crystal; space group; case; theory; remark; result; experiment
MnIrO4; I41md; -; r²SCAN+rVV10; -; "shear elastic modulus 108 GPa; Young modulus 286 GPa"; -
rhombohedral PdNiO2; R-3m; v_O (q = 0); DFT-r2SCAN; -; change in net magnetic moment per vacancy 0.06 μ_B; -
tetragonal HgCuPbAgTe4; I-4; -; r²SCAN+rVV10; -; compression modulus 46 GPa; -
rhombohedral Sc5N4; R-3m; (10-17)-oriented surface; DFT-r2SCAN; -; surface energy 1.51 J/m^2; -
tetragonal Ga5CoU; P4/mmm; -; DFT-r2SCAN; -; "D_calc 8.93 g/cm3; signed distance to the hull of all other phases (positive above) -27 meV atom⁻¹; cohesive energy Ec 3.86 eV per atom; DOS(EF) 0.46 per eV per atom"; density = 8.88 g/cm³ (HoGa5Co type, single crystal, X-ray density, X-ray diffraction)
X2-Sc2SiO5; C2/c; -; DFT-r2SCAN; -; "self-trapped hole level depth 2.33 eV; hole self-trapping energy 0.933 eV"; -
tetragonal ordered PbZr0.5Ti0.5O3; P4mm; H_i; DFT-r2SCAN; may include the filling of a band; binding energy of an extra hydrogen atom to the host lattice -1.31 eV; -
Bi8In3Nb4MoO28; P1; -; DFT-HSE06; -; calculated energy gap 1.53 eV; -
zincblende Sn0.5Ge0.5; -; -; RPBE; on (100); "RPBE electric double-layer capacitance 14.3 μF/cm²; potential of zero charge (RPBE) -0.63 V"; -
rhombohedral ordered ZnTe0.5Se0.5; R3m; -; DFT-r2SCAN; -; high-frequency dielectric constant ε∞ (r2SCAN) 7.22; -
NiAs-type MgTe; P6_3/mmc; (10-11)-oriented surface; r²SCAN+rVV10; -; surface energy 0.57 J/m^2; -
rhombohedral Ag24SeS7F8; R3; -; DFT-HSE06; -; calculated direct band gap 1.03 eV; -
tetragonal HfSc2N3; I4/mmm; -; DFT-r2SCAN; -; "shear elastic modulus 184 GPa; Young modulus 440 GPa"; -
orthorhombic Y2Si; Pnma; (201)-oriented surface; DFT-r2SCAN; -; WF 3.36 eV; -
Ra3SrTi4O12; I4mm; -; r²SCAN+rVV10; -; "D_calc 7.25 g/cm3; signed distance to the hull of all other phases (positive above) 16 meV atom⁻¹; cohesive energy Ec 6.44 eV per atom"; -
CaRu4B4; I41/acd; (112) surface; the study of adsorption in HSE06+D4 (starting from r²SCAN's structures); -; energy change on hydrogen adsorption using the HSE06 hybrid functional with Grimme's D4 dispersion -1.083 eV; -
orthorhombic Sc4SrO6; Cmcm; -; DFT-r2SCAN; -; compression modulus 159 GPa; -
tetragonal ordered In0.5Ga0.5N; I-42d; Mn_Ga; the study of a defect in HSE06 (in r²SCAN's lattice); -; "depth of the defect donor level from the conduction band edge (HSE06 hybrid functional) 0.56 eV; HSE06 ionization energy of the deepest defect level, measured from the nearer band edge 0.56 eV"; -
hexagonal Be2Zr; P6/mmm; (0001)-oriented surface; DFT-r2SCAN; -; surface energy 2.25 J/m^2; -
rhombohedral HfSc4N4; R-3m; (10-17)-oriented surface; DFT (LDA); -; surface energy 1.75 J/m^2; -
rhombohedral Sc5SbTe4; R-3m; -; r²SCAN+rVV10; -; formation energy -1.33 eV per atom; -
Mg6HfS8; Fm-3m; -; a hybrid's calculation of manganese's light (HSE06 ΔSCF on r²SCAN+U's structure, scaled to measurement); -; Eem(Mn²⁺) 1.848 eV; -
AgCuGa2O4; P-6m2; -; DFT-HSE06; -; calculated energy gap 1.63 eV; -
tetragonal Co2BaP2; I4/mmm; -; DFT-r2SCAN; -; compression modulus 89 GPa; -